{"formula": "Cs₂AgVS₄ (cesium silver vanadium sulfide)", "sg": "Fddd, no. 70", "xc": "PBE+U", "lattice parameter a [Å]": 5.888, "unit-cell parameter b [Å]": 14.369, "c-axis lattice parameter [Å]": 24.860, "observed": "a = 5.846, b = 13.943, c = 24.241 Å (diffraction, on the paper's own axes)"}
{"formula": "fcc Cs", "xc": "BEEF-vdW", "lattice parameter a [Å]": 7.895}
{"formula": "zinc-blende BeSe", "sg": "F-43m", "xc": "BLYP", "lattice parameter a [Å]": 5.242, "observed": "a = 5.11 Å (zincblende)"}
{"formula": "C40 TaSi₂", "sg": "P6₄22, no. 181", "xc": "HSE06", "lattice parameter a [Å]": 4.786, "c-axis lattice parameter [Å]": 6.513, "observed": "a = 4.783 Å (CrSi2 type)"}
{"formula": "CsCu₂I₃ (cesium copper iodide)", "sg": "Cmcm, no. 63", "xc": "optB86b-vdW", "lattice parameter a [Å]": 10.013, "unit-cell parameter b [Å]": 13.084, "c-axis lattice parameter [Å]": 6.229, "observed": "a = 10.505, b = 13.147, c = 6.072 Å (diffraction, on the paper's own axes)"}
{"formula": "half-Heusler TiPtSn", "xc": "GGA-PBE", "lattice parameter a [Å]": 6.230, "observed": "a = 6.16 Å (diffraction)"}
{"formula": "TlAgTe2", "sg": "I-4m2", "xc": "HSEsol", "lattice parameter a [Å]": 3.468, "c-axis lattice parameter [Å]": 18.696, "observed": "a = 3.92, c = 15.22 Å (298 K)"}
{"formula": "Cu3Au-type PtCu₃", "xc": "RPBE", "lattice parameter a [Å]": 3.763, "observed": "a = 3.682 Å (ordered Cu3Au type)"}
{"formula": "EuIG (Eu₃Fe₅O₁₂)", "xc": "r²SCAN", "lattice parameter a [Å]": 12.479, "observed": "a = 12.498 Å (garnet)"}
{"formula": "L12 LaPd3", "sg": "Pm-3m", "xc": "SCAN", "lattice parameter a [Å]": 4.186, "observed": "a = 4.228 Å (diffraction)"}
{"formula": "IrSe₂ (iridium selenide)", "sg": "Pnma, no. 62", "xc": "r2SCAN+D3", "lattice parameter a [Å]": 21.026, "unit-cell parameter b [Å]": 3.746, "c-axis lattice parameter [Å]": 5.948, "observed": "a = 20.94, b = 3.74, c = 5.93 Å (diffraction, on the paper's own axes)"}
{"formula": "α-Bi₂O₃", "xc": "SCAN", "lattice parameter a [Å]": 5.854, "unit-cell parameter b [Å]": 8.155, "c-axis lattice parameter [Å]": 7.485, "lattice parameter β [deg]": 112.80, "observed": "a = 5.849, b = 8.164, c = 7.504 Å (alpha, monoclinic, 300 K, synchrotron powder XRD, on the paper's own axes)"}
{"formula": "Nb₂CAs MAX phase", "xc": "r2SCAN-L", "lattice parameter a [Å]": 3.349, "c-axis lattice parameter [Å]": 11.909, "observed": "a = 3.31, c = 11.9 Å (MAX phase)"}
{"formula": "U-Al compound UAl₃", "sg": "Pm3̄m, no. 221", "xc": "r2SCAN-L", "lattice parameter a [Å]": 4.324, "observed": "a = 4.287 Å (cubic)"}
{"formula": "orthorhombic CrB", "xc": "LAK", "lattice parameter a [Å]": 2.962, "unit-cell parameter b [Å]": 7.899, "c-axis lattice parameter [Å]": 2.946, "observed": "a = 2.972, b = 7.865, c = 2.93 Å (powder, X-ray diffraction, on the paper's own axes)"}
{"formula": "rock-salt YbS", "sg": "Fm-3m", "xc": "RPBE", "lattice parameter a [Å]": 5.673, "observed": "a = 5.696 Å (cubic)"}
{"formula": "Sm₂O₃ (samarium oxide)", "sg": "C2/m, no. 12", "xc": "vdW-DF-cx", "lattice parameter a [Å]": 14.129, "unit-cell parameter b [Å]": 3.605, "c-axis lattice parameter [Å]": 8.826, "lattice parameter β [deg]": 99.74, "observed": "a = 14.16, b = 3.621, c = 8.84 Å (powder X-ray diffraction, on the paper's own axes)"}
{"formula": "ErBiW₂O₉ (erbium bismuth tungsten oxide)", "sg": "Pnma, no. 62", "xc": "HSE06+D3", "lattice parameter a [Å]": 31.651, "unit-cell parameter b [Å]": 5.580, "c-axis lattice parameter [Å]": 3.902, "observed": "a = 32.112, b = 5.64, c = 3.958 Å (293 K, diffraction, on the paper's own axes)"}
{"formula": "Zn2P2S6", "sg": "C2/m", "xc": "LAK", "lattice parameter a [Å]": 6.034, "unit-cell parameter b [Å]": 10.462, "c-axis lattice parameter [Å]": 6.938, "lattice parameter β [deg]": 106.60, "observed": "a = 5.97 Å (on the paper's own axes)"}
{"formula": "rock-salt AgCl", "xc": "PBE0", "lattice parameter a [Å]": 5.601, "observed": "a = 5.547 Å (sodium chloride structure)"}
{"formula": "LiBa₄Ga₅Se₁₂ (lithium barium gallium selenide)", "sg": "P4̄2₁c, no. 114", "xc": "r2SCANh", "lattice parameter a [Å]": 13.702, "c-axis lattice parameter [Å]": 6.551, "observed": "a = 13.591, c = 6.515 Å (93 K, diffraction)"}
{"formula": "Rb₂In₂(Te₄O₁₀)(TeO₃)₂", "sg": "P1̄, no. 2", "xc": "optB86b-vdW", "lattice parameter a [Å]": 5.785, "unit-cell parameter b [Å]": 7.587, "c-axis lattice parameter [Å]": 11.110, "lattice angle α [deg]": 79.91, "lattice parameter β [deg]": 89.29, "unit-cell parameter γ [deg]": 69.71}
{"formula": "YCo3B2", "sg": "P6/mmm", "xc": "revTPSS", "lattice parameter a [Å]": 4.950, "c-axis lattice parameter [Å]": 2.985, "observed": "a = 5.042 Å (298 K)"}
{"formula": "B2 GdRh", "xc": "GGA-PBE", "lattice parameter a [Å]": 3.463, "observed": "a = 3.44 Å (CsCl type)"}
{"formula": "CsCl-type ZrRu", "xc": "vdW-DF-cx", "lattice parameter a [Å]": 3.237, "observed": "a = 3.253 Å (diffraction)"}
{"formula": "orthorhombic SmCrO₃", "xc": "vdW-DF-cx", "lattice parameter a [Å]": 5.509, "unit-cell parameter b [Å]": 7.599, "c-axis lattice parameter [Å]": 5.310, "observed": "a = 3.86 Å (perovskite, pseudocubic cell, on the paper's own axes)"}
{"formula": "K₂ReH₉ (potassium rhenium hydride)", "sg": "P6̄2m, no. 189", "xc": "vdW-DF3-opt2", "lattice parameter a [Å]": 9.411, "c-axis lattice parameter [Å]": 5.459, "observed": "a = 9.585, c = 5.532 Å (powder, synchrotron X-ray diffraction)"}
{"formula": "diamond-cubic Ge", "sg": "Fd-3m", "xc": "r²SCAN", "lattice parameter a [Å]": 5.673, "observed": "a = 5.66 Å (diamond, 300 K)"}
{"formula": "Sc-Ga compound Sc₅Ga₃", "sg": "P6₃/mcm, no. 193", "xc": "PBE+D3", "lattice parameter a [Å]": 8.014, "c-axis lattice parameter [Å]": 5.836, "observed": "a = 8.067, c = 6.036 Å (Si3Mn5 type)"}
{"formula": "Pt2Al3", "sg": "P-3m1", "xc": "B3LYP", "lattice parameter a [Å]": 4.261, "c-axis lattice parameter [Å]": 5.218, "observed": "a = 4.207, c = 5.173 Å (Ni2Al3 type, powder XRD with LaB6 standard)"}
{"formula": "Ni3V2O8", "sg": "Cmce", "xc": "PBE0", "lattice parameter a [Å]": 5.926, "unit-cell parameter b [Å]": 11.380, "c-axis lattice parameter [Å]": 8.229, "observed": "a = 5.934, b = 11.383, c = 8.238 Å (299 K, diffraction, on the paper's own axes)"}
{"formula": "Ca(OH)₂", "sg": "P3̄m1, no. 164", "xc": "r2SCAN+D4", "lattice parameter a [Å]": 3.574, "c-axis lattice parameter [Å]": 4.794, "observed": "a = 3.586, c = 4.88 Å (Cd(OH)2 type, 133 K, neutron diffraction)"}